Simulation summary

AlB6N4P3 in Cm by PET-MAD-S 1.6 (machine-learned potential) (remark: doubtful: it relaxed to a cell whose proportions differ from the given one's by over 8%) -> shear modulus (Hill average) 108.8 GPa, Young's modulus (Hill average) 250.6 GPa, Poisson's ratio (Hill average) 0.151, longitudinal speed of sound in a polycrystal 9.304 km/s, transverse speed of sound in a polycrystal 5.964 km/s, elastic Debye temperature 926.4 K
K2AgBr3 in P-3m1 by PET-MAD-S 1.6 (machine-learned potential) -> shear modulus (Hill average) 7.47 GPa, Young's modulus (Hill average) 20.16 GPa, elastic constant C11 29.56 GPa, elastic constant C12 19.54 GPa, elastic constant C13 17.78 GPa, elastic constant C33 30.51 GPa
Ru3Pt2Ni3 in P4mm by PET-OMat-S (machine-learned potential) -> shear modulus (Hill average) 122.4 GPa, Young's modulus (Hill average) 313.6 GPa, elastic constant C11 375.0 GPa, elastic constant C12 173.0 GPa, elastic constant C13 183.3 GPa, elastic constant C33 323.6 GPa
spinel manganese dioxide by PBEsol (remark: not the ground state) -> shear modulus (Hill average) 69.45 GPa, Young's modulus (Hill average) 172.3 GPa, elastic constant C11 175.2 GPa, elastic constant C12 78.34 GPa, elastic constant C44 88.43 GPa, largest spin moment on one atom 2.812 μB; vs experiment: MnO2 (P42/mnm): ordered moment = 2.34 μB (for Mn)
Ca2CdH6 in I4/mmm by PET-OMAD-S (machine-learned potential) -> shear modulus (Hill average) 10.97 GPa, Young's modulus (Hill average) 30.55 GPa, elastic constant C11 105.9 GPa, elastic constant C12 8.54 GPa, elastic constant C13 33.67 GPa, elastic constant C33 65.27 GPa
Hf2VC3 in P21/m by PET-OMat-S (machine-learned potential) -> shear modulus (Hill average) 170.6 GPa, Young's modulus (Hill average) 415.2 GPa, highest zone-centre vibration of the computed cell 685.3 cm⁻¹, energy relative to the P2/m order -26.79 meV/atom, Poisson's ratio (Hill average) 0.217, longitudinal speed of sound in a polycrystal 6.602 km/s
Eu2ZrTiO6 in P4/mmm by MACE-MPA-0 (machine-learned potential) -> shear modulus (Hill average) 91.75 GPa, Young's modulus (Hill average) 232.3 GPa, elastic constant C11 320.4 GPa, elastic constant C12 92.19 GPa, elastic constant C13 87.83 GPa, elastic constant C33 314.5 GPa
Ga3AlN3Sb in P3m1 by MACE-MPA-0 (machine-learned potential) -> shear modulus (Hill average) 31.33 GPa, Young's modulus (Hill average) 82.06 GPa, elastic constant C11 180.6 GPa, elastic constant C12 76.86 GPa, elastic constant C13 10.40 GPa, elastic constant C33 123.2 GPa
InHgO in P4/mmm by SevenNet-l3i5 (machine-learned potential) (remark: doubtful: it relaxed to a cell whose proportions differ from the given one's by over 8%) -> shear modulus (Hill average) 17.23 GPa, Young's modulus (Hill average) 48.40 GPa, elastic constant C11 100.3 GPa, elastic constant C12 73.19 GPa, elastic constant C13 67.32 GPa, elastic constant C33 154.9 GPa
PbAlS2F in P4/mmm by LDA -> shear modulus (Hill average) 64.35 GPa, Young's modulus (Hill average) 158.5 GPa, elastic constant C11 178.9 GPa, elastic constant C12 66.61 GPa, elastic constant C13 46.55 GPa, elastic constant C33 207.5 GPa
Sc3GaC in Pm-3m by RPBE -> shear modulus (Hill average) 82.40 GPa, Young's modulus (Hill average) 191.2 GPa, elastic constant C11 212.1 GPa, elastic constant C12 34.56 GPa, elastic constant C44 78.42 GPa, Poisson's ratio (Hill average) 0.160
Cd2HgS2Se in P3m1 by Stillinger-Weber (force field) -> shear modulus (Hill average) 31.76 GPa, Young's modulus (Hill average) 81.13 GPa, elastic constant C11 105.5 GPa, elastic constant C12 40.23 GPa, elastic constant C13 36.23 GPa, elastic constant C33 109.8 GPa